Calculated properties

## Hf2NbTi2C5 [Imm2], +2% biaxial strain in the (001) plane, other dimensions held
DFT (PBEsol) results
density of states within about 0.2 eV of the Fermi energy: 0.230 states/eV per atom
strain energy per atom: 17.57 meV per atom
⟨σ∥⟩ (tension positive): 12.27 GPa

## Zn2Cd4S5Te [P3m1], under 0.5 GPa
PET-OMAD-S (machine-learned potential) results
remark: without LO-TO splitting
top zone-centre optical mode: 326 cm⁻¹

## Ge2CO2, isolated sheet, +1.5% equibiaxial in-plane strain
DFT (PBEsol) results
electron affinity: 5.88 eV

## beta-quartz germanium(IV) oxide
mBJ results
calculated energy gap: 5.86 eV
experimental value: GeO2 (rutile, P42/mnm): band gap = 4.68 eV (10 K, optical absorption)

## gadolinium oxyselenide (Gd2O2Se) [P-3m1], uniaxial strain ∥ [0001]: -2.4%
DFT (PBE) results
volume: 18.1 Å3/atom
experimental value: unstrained Gd2O2Se (P-3m1): volume = 17.81 Å³/atom (diffraction)

## WGa3 intermetallic [I4/mmm]
PET-MAD-S 1.6 (machine-learned potential) results
ΔEf: 0.13 eV atom⁻¹

## AgCuAl2 intermetallic [Imm2], in the NiCuAl2 lattice
DFT (PBEsol) results
density of states within about 0.2 eV of the Fermi energy: 0.221 states/eV per atom
average vF: 8.382 10⁵ m/s

## cubic GaV4S8, uniaxial strain ∥ [001]: +2.4%
DFT-LDA results
total magnetic moment per atom: 0.37 μB/atom
experimental value: unstrained GaV4S8 (F-43m): saturation moment per atom = 0.062 μB